First-principles data

We ran DFT (PBEsol) on β-magnesium molybdate (under biaxial strain of -0.75% in the (001) plane) and found that its strain energy per atom is 0.997 meV atom⁻¹ and its average in-plane stress (tensile positive) is -1.301 GPa.
We ran SevenNet-0 (machine-learned potential) on Fe3In (P63/mmc) (remark: without LO-TO splitting) and found that its highest phonon wavenumber at q = 0 (without LO–TO splitting) is 217 cm-1.
We ran r2SCAN meta-GGA on La2PdAuAg4 (P1) (P1 order with 33% unlike pairs) and found that its cell volume per atom is 21.6 Å³ per atom.
We ran DFT-LDA on V2Pd3 (I4/mmm) and found that its density of states N(E) averaged over approximately EF ± 0.2 eV is 1.029 states/eV per atom.
When CoPt₃ (C2/m, no. 12) (magnetic configuration: parallel) is calculated with DFT-LDA, the cell volume per atom is 13.9 Å³ per atom. When CoPt3 (Pm-3m) is measured, the volume is 14.06 Å³/atom (diffraction).
We ran SevenNet-l3i5 (machine-learned potential) on VAu₇ (I4/mmm, no. 139) (remark: without LO-TO splitting) and found that its highest phonon wavenumber at q = 0 (without LO–TO splitting) is 167 cm-1.
When La₂TaPt₄Si₃ (P-4m2, no. 115) is calculated with HSE06 hybrid DFT, the cell volume per atom is 18.8 Å³ per atom.
When Rb3NbTe4 (I-43m) is calculated with DFT (PBEsol) (remark: without LO-TO splitting), the highest phonon wavenumber at q = 0 (without LO–TO splitting) is 250 cm-1.